DFT results

r²SCAN+rVV10 run on Na4Li2SnO5 (I4mm), (101) surface finished: surface energy = 0.85 J m⁻²
r²SCAN+rVV10 run on CaTe (#194) finished: average volume per atom = 32.3 Å3/atom; vs expt.: CaTe (Fm-3m): volume = 31.93 Å³/atom (diffraction)
r²SCAN+rVV10 run on GdBrCl (#186) finished: E_f = -2.19 eV per atom
r²SCAN run on ThAl2 (#191) finished: average volume per atom = 23.4 Å3/atom; vs expt.: volume = 23.13 Å³/atom (diffraction)
PET-MAD corrected by r²SCAN, by classical dynamics run on K2Cu2GeS4 (#13) finished: Cu diffusion activation energy Ea (pristine crystal, MD with a DFT-corrected MLIP) = 1.32 eV
r²SCAN run on Sr3Cu2As2F2 (#166) finished: theoretical direct gap Eg^dir = 0.58 eV
r²SCAN run on CuAl6 (#63) finished: E_f = 0.01 eV per atom
HSE06 with PBE spin-orbit shift and PBE potential alignment run on cation-initiated MgSe on In2PAs under +0.5% strain (remark: positive if it keeps its carrier in the second material) finished: valence band offset (VBO) = 1.90 eV, offset between the conduction band minima = 0.777 eV
Our DFT code (r²SCAN) run on GaSb–GaAs alloy (20% GaAs) doped with Zn to 10^19.2 cm⁻³ and grown at 680 °C at anion share 0.42 finished: log10 hole carrier concentration (cm-3) = 19.20, acceptor energy level = 0.0130 eV, supersaturation (μ − μ_sat) = -0.721 eV
r²SCAN run on Li2ZrN2 (#164), element: Li finished: binding energy of the most weakly bound Li atom = 2.56 eV, Li extraction potential at the weakest-binding occupied site = 2.56 V, effective volume of the most weakly bound Li atom = 0.8 Å^3, net magnetic moment of the cell with one Li atom removed relative to the pristine cell = 0.84 μB
GGA-PBE run on La3Sb (#221) finished: theoretical energy gap = 0.00 eV
r²SCAN run on Li2Er8H8S9 (#160) (remark: 4f moments left out) finished: net magnetization = 0.00 μB/atom
r²SCAN run on TiAs2-type HfSb2 (110) surface finished: electron work function = 4.62 eV
B3LYP-D3(BJ) run on (dimethylamino)germane at 100 °C finished: reaction energy on oxide = -0.42 eV
r²SCAN run on Si: the Si(001) surface with 1 Sb, 1 Si and 3 H added, structure a7790f finished: energy referenced to the starting point = -0.49 eV
r²SCAN+U run on beta-NaMnO2 finished: maximum local magnetic moment = 3.31 μB, μ_0M_s = 0.00 T, energy of the lowest non-ferromagnetic order relative to the ferromagnetic state = -75 meV per magnetic atom; vs expt.: NaMnO2 (C2/m): ordered moment = 2.92 μB (for Mn, neutron powder diffraction)
HSE06 run on Ba2SnP2 (#62) finished: theoretical direct gap Eg^dir = 1.17 eV
r²SCAN+rVV10 run on ordered K0.5Na0.5N3 (#12) finished: theoretical direct gap Eg^dir = 4.88 eV
r²SCAN run on Ru4B5 (#194) finished: ρ = 8.76 g/cc, decomposition energy (negative if stable) = -4 meV atom⁻¹, atomisation energy per atom = 6.60 eV per atom, total density of states (TDOS) at EF = 0.23 per eV per atom
VASP (PBEsol with hybrid band edges) run on 3C-SiC, doped with 10^17 cm⁻³ Al, grown at 1600 °C with anion share 1 (remark: in holes, at the solubility limit) finished: common logarithm of the doping limit per cubic centimetre = 19.35
GGA-PBEsol run on Ho2NiAuSb2 (#115) finished: average volume per atom = 22.3 Å3/atom
VASP (PBEsol) run on GaP, doped with 10^17 cm⁻³ Be, grown at 900 °C with anion share 0 finished: log10 hole carrier concentration (cm-3) = 16.98, acceptor energy level = 0.0392 eV, supersaturation (μ − μ_sat) = -1.11 eV
r²SCAN run on δ-NbN finished: E_f = -1.11 eV per atom; vs expt.: NbN (phase not stated): formation enthalpy = -235.1 kJ/mol (298 K)
r²SCAN+rVV10 run on PaIn3 (#221) finished: E_f = -0.25 eV per atom